First-principles data

- Na6CS (P-6m2, no. 187): PBE+D3(BJ) calculated band gap 0.00 eV
- TiGeO4 (Pnc2, no. 30): HSE03 calculated band gap 3.74 eV
- Ga3AlO6 (Cm), -1.2% uniaxial strain along [010]: PBE calculated band gap 2.52 eV; vs experimental value: Al0.5Ga1.5O3 (alloy, monoclinic beta, C2/m): band gap 5.15 eV (film, XPS energy loss onset)
- Zn2Ta2O7 (C2/m): HSE06@PBE calculated band gap 5.35 eV
- In8P7As (R3, no. 146), uniaxial [0001] strain of -2.4%: PBE0@PBE (remark: doubtful: the step to a band edge, which was taken from another method's bands, may not hold here) calculated band gap 0.42 eV
- Sn4SSeTe2 (Pm, no. 6), +0.8% biaxial strain parallel to (001): GW (G0W0@PBE) calculated band gap 0.93 eV
- SnSSe, freestanding sheet, both in-plane lattice constants changed by +1%: revPBE calculated band gap 0.98 eV
- rutile TiO2 (P42/mnm), -3% biaxial strain in the (110) plane: vdW-DF2 calculated band gap 1.70 eV; vs experimental value: unstrained TiO2 (rutile, P42/mnm): band gap 3.0 eV (bulk)
- Cr3Fe3Sn2 (Amm2): r²SCAN+rVV10 (remark: doubtful) calculated band gap 0.00 eV
- NaYAsBr (R3m, no. 160), +2% biaxial strain parallel to (0001): HSE06 calculated band gap 2.87 eV
- W3Ag (P2/m, no. 10), uniaxial [010] strain of -3%: PBEsol calculated band gap 0.00 eV
- delta′-niobium nitride (P63/mmc, no. 194), initial structure: NiAs type: WC calculated band gap 0.00 eV; vs experimental value: NbN (phase not stated): band gap 0 eV (a metal, no gap)
- HgZn3S3Se (P3m1, no. 156), uniaxial [1-100] strain of +3%: RPBE calculated band gap 0.96 eV
- Sc2InN3 (P-3m1, no. 164), +1.2% [0001]/[1-100] shear strain: HSE06 calculated band gap 1.53 eV
- Hf3MoN4 (Cmmm, no. 65): PBE calculated band gap 0.00 eV
- Ruddlesden-Popper Sr2SnO4 (I4/mmm), +2% biaxial strain in the (001) plane, other dimensions held: GLLB-SC calculated band gap 5.12 eV; vs experimental value: unstrained Sr2SnO4 (Cmce): optical gap 4.6 eV (roughly, at an unstated temperature, by optical absorption)
- Re2WTiTe8 (Pm, no. 6): PBE+D3(BJ) calculated band gap 0.00 eV
- platinum (Fm-3m, no. 225), -1% biaxial strain parallel to (001): PBE calculated band gap 0.00 eV; vs experimental value: unstrained Pt (Fm-3m): band gap 0 eV (a metal, no gap)
- K2MgNiF6 (Fm-3m, no. 225), at 5 GPa: B3LYP calculated band gap 6.09 eV
- TaMoS2Te2 (P3m1, no. 156), +2.4% biaxial strain parallel to (0001): optB86b-vdW calculated band gap 0.00 eV
- Pt2LiAg3H4 (C2): PBE calculated band gap 0.00 eV
- SnSi2O6 (C222, no. 21), lattice parameters set to GeSi2O6 values: HSE06@PBE calculated band gap 5.29 eV
- WMoS2Se2 (P3m1, no. 156), uniaxial [11-20] strain of +1%: r²SCAN0 calculated band gap 1.29 eV; vs experimental value: WMoS2Se2 (alloy, P63/mmc): optical gap 1.74 eV (nanostructure, UV-Vis absorbance)
- B3 aluminum antimonide, (001) in-plane biaxial strain of +1.6%, no out-of-plane cell relaxation: PBE0@PBE calculated band gap 2.28 eV; vs experimental value: unstrained AlSb (sphalerite, F-43m): band gap 1.58 eV (300 K, indirect)
- Sc3InO6 (R3, no. 146): PW91 calculated band gap 3.83 eV
- BaCaPb2O6 (P4/mmm, no. 123): PBE calculated band gap 0.00 eV
- CeNi4Ge (Cmmm, no. 65): PBE calculated band gap 0.00 eV
- HgPb2 (I4/mcm, no. 140): optB86b-vdW calculated band gap 0.00 eV
- PtPd (R-3m, no. 166), lattice parameters set to FePd values: AM05 calculated band gap 0.00 eV
- In4Ga2P5As (Pm, no. 6), -1% biaxial strain parallel to (100): HSE06@PBE calculated band gap 1.03 eV
- CsCNS (Pnma, no. 62), -1% biaxial strain parallel to (001): HSE06@PBE calculated band gap 5.40 eV
- HfTiN2 (P-3m1, no. 164): AM05 calculated band gap 0.00 eV